- Cu4PbSrO4 (P2_1/c): r2SCAN+U volume per atom 15.4 Å³/atom
- Zr2O3S (P4/nmm): r²SCAN volume per atom 12.4 Å³/atom
- WNa2O4 (Fd-3m): r2SCAN+rVV10 volume per atom 13.2 Å³/atom [observed: volume 13.59 Å³/atom (298 K, diffraction)]
- ZnMgBr4 (I4_1cd): r²SCAN volume per atom 32.6 Å³/atom